First-principles data

When unstrained CaAgAs (P-62m) is measured, a = 7.204, c = 4.27 Å (diffraction). DFT-PBE gives CaAgAs (P-62m) (+0.8% biaxial strain in the (0001) plane) an a of 7.314 Å, a c-axis lattice parameter of 4.284 Å, a crystal density of 5.595 g/cm3, a mean nearest-neighbour distance of 2.864 Å, a min. Ag–1NN distance of 2.785 Å and a largest Ag–ligand distance in the first coordination shell of 3.391 Å.